Simulation summary

| Formula | Space group | Case | Functional | Computed energy gap [eV] | measured |
|---|---|---|---|---|---|
| GaSeF | R3m | external pressure of 6 GPa | HSE12+SOC | 4.04 | - |
| WTa2HfO10 | P4mm | - | optB86b-vdW | 1.70 | - |
| SrAg2Al | R-3m | - | optB88-vdW | 0.00 | - |
| PbBaF6 | R-3m | - | WC | 2.45 | - |
| ordered In0.5Ga0.5P | Pmc21 | - | DFT (r2SCAN) | 1.42 | In0.5Ga0.5P (alloy, F-43m): band gap 1.92 eV (298 K, totally disordered alloy, near 1:1 Ga:In) |
| alpha-PbF2 | Pnma | - | DFT (r2SCAN) | 4.74 | PbF2 (Fm-3m): band gap 5.84 eV (298 K, reflectance) |
| YGe3 | Cmcm | - | HSE03 | 0.00 | - |
| NbGaO4 | I-4m2 | in the AlNbO4 lattice | AM05 | 1.69 | - |
| TiSi2-type TiGe2 | - | +1% (100) biaxial strain | DFT-PBEsol | 0.00 | unstrained TiGe2 (Fddd): band gap 0 eV (metallic, no gap) |
| Zn6ScMg2 | P6/mmm | - | DFT (LDA) | 0.00 | - |
| C4S6 | P21/c | - | DSH | 2.96 | - |
| SrFe2S4 | I4/m | - | HSE03 | 2.33 | - |
| GaCoFe4 | P4/mmm | - | hybrid DFT (HSE06) | 0.00 | - |
| La2Se2Po | C2/m | - | Hartree-Fock | 7.41 | - |
| AuVTi2 | P42/mmc | - | HISS | 0.00 | - |
| GaZnHf4 | I422 | - | hybrid DFT (HSE06) | 0.00 | - |